Calculated properties

Te2Se [C2] by r2SCAN+rVV10 => calculated smallest direct gap 0.55 eV
LaGe3 [R-3m] by PBEsol => net spin moment 0.00 μB per atom
Pd₂Lu₇Te₂ [Imm2, #44] by r2SCAN => mass per unit volume 10.05 g/cm^3, energy relative to competing phases -12 meV/atom, cohesive energy (E_coh) 4.79 eV per atom, electronic density of states at the Fermi level N(EF) 0.77 per eV per atom
B2 GaNi [Pm3̄m, #221], compare: structure by PBEsol => GGA-PBEsol atomic volume 11.86 A^3/atom, E_f (PBEsol) -0.413 eV per atom [experiment: volume = 12.02 Å³/atom (diffraction), formation enthalpy = -89.7 kJ/mol, or -0.465 eV per atom (give or take 0.02, by high-temperature direct synthesis calorimetry)]
V₂AlNaO₇ [P2₁/c, #14] by r2SCAN => net spin moment 0.00 μB per atom
HfCsOF₃ [Pmmm, #47] by r2SCAN+rVV10 => net spin moment 0.00 μB per atom
CaHf2N3 [P-3m1] by r2SCAN+rVV10, for the best-conducting or the mean polarisation => interband onset energy (interband ε₂ = 1, best-conducting or average polarisation) 0.64 eV, ħω_p of the lowest plasmon (most conductive polarisation or polarisation average) 2.02 eV
RuSrPH [P4/nmm, #129] by a learned potential, quasi-harmonic to first order, on a structure that the potential relaxed and DFT didn't => linear thermal expansion coefficient αc at 300 K calculated with a machine learning interatomic potential 12.2 ppm/°C